Si2N2O in Cmc2_1, +1% biaxial strain in the (001) plane by PBEsol => lowest optical phonon at the zone centre (negative if imaginary) 176.1 cm⁻¹
NbMo2 in P-3m1, +4.5% shear strain between [1-100] and [0001] by PET-OMat-S (machine-learned potential) => lowest optical phonon at the zone centre (negative if imaginary) 193.8 cm⁻¹
3C-SiC in F-43m, +2.25% biaxial strain in the (110) plane, other dimensions held by PBE => lowest optical phonon at the zone centre (negative if imaginary) 723.9 cm⁻¹, mean electronic relative permittivity 7.102, long-wavelength refractive index (mean over directions) 2.665; vs expt.: unstrained SiC (F-43m): electronic permittivity 6.52; unstrained SiC (cubic, F-43m): refractive index 2.65 (at 589 nm)
AgSe3 in P4/mmm by PBE+D3(BJ) => lowest optical phonon at the zone centre (negative if imaginary) 21.46 cm⁻¹
In3Ga4AlSb8 in Pm by PET-OMat-S (machine-learned potential) => lowest optical phonon at the zone centre (negative if imaginary) 29.30 cm⁻¹
ZrTiCo2Bi2 in P-4m2 by PBEsol => lowest optical phonon at the zone centre (negative if imaginary) 72.30 cm⁻¹
hcp Os, +2.25% biaxial strain in the (0001) plane by r²SCAN => lowest optical phonon at the zone centre (negative if imaginary) 167.3 cm⁻¹
Al4Sb3As in Amm2 by PET-OMAD-S (machine-learned potential) => lowest optical phonon at the zone centre (negative if imaginary) 49.65 cm⁻¹
W3Mo4 in R-3m by PET-OMat-S (machine-learned potential) => lowest optical phonon at the zone centre (negative if imaginary) 28.63 cm⁻¹
TaNbC2 in P-6m2 by LDA => lowest optical phonon at the zone centre (negative if imaginary) 210.0 cm⁻¹
ScAl2N3 in P3m1 by PET-OMat-S (machine-learned potential) => lowest optical phonon at the zone centre (negative if imaginary) 134.4 cm⁻¹
γ-Ge3N4 in Fd-3m by PBE => lowest optical phonon at the zone centre (negative if imaginary) 142.5 cm⁻¹, mean electronic relative permittivity 7.063, long-wavelength refractive index (mean over directions) 2.658, birefringence (extraordinary less ordinary index) 0.000; vs expt.: refractive index 2.4 (Brillouin scattering combined with laser ultrasonics)
LiSi2 in P-3m1 by PBEsol => lowest optical phonon at the zone centre (negative if imaginary) 200.0 cm⁻¹
Cs2RbI3 in I4/mmm, +3% uniaxial strain along [001] by MACE-MPA-0+D3(BJ) (machine-learned potential) => lowest optical phonon at the zone centre (negative if imaginary) 17.30 cm⁻¹
SnSiGe in Cm by GFN1-xTB (tight binding) => lowest optical phonon at the zone centre (negative if imaginary) 43.91 cm⁻¹
Mn2FeCo in P4/mmm by SevenNet-l3i5 (machine-learned potential) (remark: doubtful: it relaxed to a cell whose proportions differ from the given one's by over 8%) => lowest optical phonon at the zone centre (negative if imaginary) 173.9 cm⁻¹
Na6SbBi in P-6m2, +2% uniaxial strain along [0001] by LDA => lowest optical phonon at the zone centre (negative if imaginary) 40.42 cm⁻¹
Li3SI in R3 by r2SCAN+D4 => lowest optical phonon at the zone centre (negative if imaginary) 43.76 cm⁻¹, mean electronic relative permittivity 3.857, long-wavelength refractive index (mean over directions) 1.964, birefringence (extraordinary less ordinary index) 0.000
BaI2 in P-62m by PBE+D3(BJ) => lowest optical phonon at the zone centre (negative if imaginary) 34.09 cm⁻¹, mean electronic relative permittivity 4.538, long-wavelength refractive index (mean over directions) 2.130
hexagonal GaN, +0.75% biaxial strain in the (0001) plane by PET-OMat-S (machine-learned potential) => lowest optical phonon at the zone centre (negative if imaginary) 148.8 cm⁻¹
PbSiGe2 in P-4m2, on the lattice of SnSiGe2 by PET-OMat-S (machine-learned potential) => lowest optical phonon at the zone centre (negative if imaginary) 37.53 cm⁻¹
Co2NiCu in Cm by PET-OMat-S (machine-learned potential) => lowest optical phonon at the zone centre (negative if imaginary) 124.6 cm⁻¹
ScNbN2O in Cmmm, -1% uniaxial strain along [010] by PBE => lowest optical phonon at the zone centre (negative if imaginary) 66.09 cm⁻¹, mean electronic relative permittivity 6.601, long-wavelength refractive index (mean over directions) 2.569
Sr4HgSnS6 in P-3m1 by PET-OMat-S (machine-learned potential) => lowest optical phonon at the zone centre (negative if imaginary) 17.18 cm⁻¹
L12 AuCu3 in Pm-3m, +1% uniaxial strain along [001] by AM05 => lowest optical phonon at the zone centre (negative if imaginary) 129.8 cm⁻¹
Pb3Zr2S7 in I4/mmm by SevenNet-0 (machine-learned potential) => lowest optical phonon at the zone centre (negative if imaginary) -86.73 cm⁻¹
InS, sheet, +1.5% biaxial strain in its plane by revPBE+D3(BJ) => lowest optical phonon at the zone centre (negative if imaginary) 45.31 cm⁻¹
CuCo4Ni3 in P-4m2 by PET-OMat-S (machine-learned potential) => lowest optical phonon at the zone centre (negative if imaginary) 147.3 cm⁻¹
Ag6ZnSn in Pmm2 by PET-OMAD-S (machine-learned potential) => lowest optical phonon at the zone centre (negative if imaginary) 59.94 cm⁻¹
SrCaSn2O6 in P4/mmm by PBE => lowest optical phonon at the zone centre (negative if imaginary) -202.7 cm⁻¹
AgCuHg in Imma by MACE-MPA-0 (machine-learned potential) => lowest optical phonon at the zone centre (negative if imaginary) -41.10 cm⁻¹
RbLaS2 in R-3m by WC => lowest optical phonon at the zone centre (negative if imaginary) 71.63 cm⁻¹